First-principles data

When tetragonal NiPd₂F₆ (space group P4₂/mnm, No. 136) is calculated with r2SCAN+U, the computed band gap is 1.80 eV.

We ran r²SCAN on LaMnC2 (space group Amm2) and found that its computed band gap is 0.00 eV.

We ran GGA-PBE on orthorhombic NaLiBeCl₄ (space group Ama2, No. 40) and found that its computed band gap is 5.43 eV.

When K2CoGeO4 (space group I-4) is calculated with r2SCAN+U, the computed band gap is 2.84 eV.

When CsAuI3 (space group C2/m) is calculated with HSEsol, the computed band gap is 1.29 eV. As measured, CsAuI3 (distorted perovskite, I4/mmm) has an optical gap of 1.31 eV (optical reflectivity).

When hexagonal Rb₂HfBr₆ (space group P6₃mc, No. 186) is calculated with HSE, the computed band gap is 4.28 eV.

When tetragonal BaMg₄Ge₂ (space group P4₂/mnm, No. 136) is calculated with r²SCAN, the computed band gap is 0.00 eV.

When rhombohedral CaCdO₂ (space group R3̄m, No. 166) is calculated with an optimally tuned hybrid with spin-orbit coupling, the computed band gap is 3.92 eV. As measured, Cd0.5Ca0.5O (alloy, Fm-3m) has an optical gap of 2.83 eV.

When NiP2 (space group R-3) is calculated with r²SCAN, the computed band gap is 0.32 eV. Measurements on NiP2 (monoclinic, C2/c) find a band gap of 0.5 eV (polycrystal, thermal gap, extrapolated to 0 K, resistivity versus temperature).

When rhombohedral KLi₂Gd₂As₃ (space group R3̄m, No. 166) is calculated with r²SCAN, the computed band gap is 0.52 eV.

When tetragonal MgIn₂Te₄ (space group I4̄2m, No. 121) is calculated with HSE, the computed band gap is 1.52 eV.

When triclinic Ni₂Mn₃V₃O₁₂ (space group P1, No. 1) is calculated with r2SCAN+rVV10, the computed band gap is 0.24 eV.

When orthorhombic YMgScSe₄ (space group Imma, No. 74) is calculated with DD-r2SCANH with spin-orbit coupling, the computed band gap is 2.45 eV.

When tetragonal K₂Hg₆S₇ (space group P4̄2₁m, No. 113) is calculated with HSEsol, the computed band gap is 1.42 eV. As measured, it has a band gap of 1.51 eV.

We ran HSE on K3OCl (space group Pm-3m) and found that its computed band gap is 2.25 eV.

When LiV2F6 (space group R3) is calculated with r2SCAN+U, the computed band gap is 0.26 eV.